Computed values

formula	space group	system	method	remark	result	lab value
Ga2AlSb3	Cm, monoclinic	neutral antimony vacancy (next to 2 Al and 2 Ga), 36-atom cell, from the pure elements	AM05	doubtful: it includes the strain energy of another functional's geometry	E_form 2.92 eV	-
Mg2HgZn2Se5	Cm	neutral Zn vacancy (site 1 of 2), 30-atom cell	r2SCAN+D4	doubtful: the moment doesn't fit the electron count, so bands are partly filled on this k-mesh	total magnetization of the cell 1.556 μ_B; maximum spin magnetic moment on a single atom 0.238 μ_B	-
MgCd2ZnS3Te	Pm, monoclinic	-	HSEsol	-	calculated band gap 2.05 eV	-
ScIn2AlN4	Amm2	Mg substituting for Sc, 1 in 4	MS-B86bl	-	total magnetization of the cell 0.998 μ_B; maximum spin magnetic moment on a single atom 0.101 μ_B	-
(010) Au3InSbBi surface	P21/m, monoclinic	4.1 Å film	AM05	-	N(E) within ~0.2 eV of E_F 0.407 states/eV per atom	-
M'-type yttrium tantalate	-	substitutional nitrogen impurity at the oxygen site (3-fold site), 12.5% N	DFT-r2SCAN	-	total magnetization of the cell 1 μ_B	-
GaAl3As2Sb2	R3m, rhombohedral	substitutional tin impurity at the arsenic site (next to 4 Al), 1 in 8	DFT-r2SCAN	-	calculated gap between the highest occupied and lowest unoccupied levels 0.000 eV	-
ThRuSi3	I4mm	(100) surface, 4.2 Å film	r2SCAN+SOC	-	vacuum work function 4.24 eV	-
MgPd2Ga	P4/mmm, tetragonal	neutral interstitial hydrogen, 32-atom cell, from the pure elements	DFT-PBEsol	-	E_form 0.51 eV	-
B2 TaRu	-	-	DFT-PBEsol	-	cell volume per atom 15.5 Å³ per atom	volume 16.19 Å³/atom (diffraction)
InNiO3	R3c	-	DFT-HSE06	-	maximum spin magnetic moment on a single atom 1.210 μ_B	-
Bi3SbGa2Te9	Cm, monoclinic	sheet, 1 layer	PET-MAD-S 1.6 (machine-learned potential)	doubtful: it includes the strain energy of another functional's geometry	formation enthalpy -0.22 eV atom⁻¹	-
V2Sn3S10	C2/m, monoclinic	-	rVV10	without LO-TO splitting	highest-frequency Γ mode without LO–TO splitting 358 cm^-1	-
Rb2NiSb2	Cmcm, orthorhombic	-	DFT-PBEsol	-	formation enthalpy -0.31 eV atom⁻¹	-
BaPd2InAl	Cmme, orthorhombic	substitutional yttrium impurity at the barium site, 1 in 6	PET-OMat-S (machine-learned potential)	-	energy of substitution -0.28 eV	-
(11-20) Co2BiO6 surface	P-31m, trigonal	9.7 Å film	DFT-PBEsol	-	N(E) within ~0.2 eV of E_F 0.657 states/eV per atom; spin polarization around the Fermi energy -42.32 %; maximum spin magnetic moment on a single atom 1.022 μ_B	-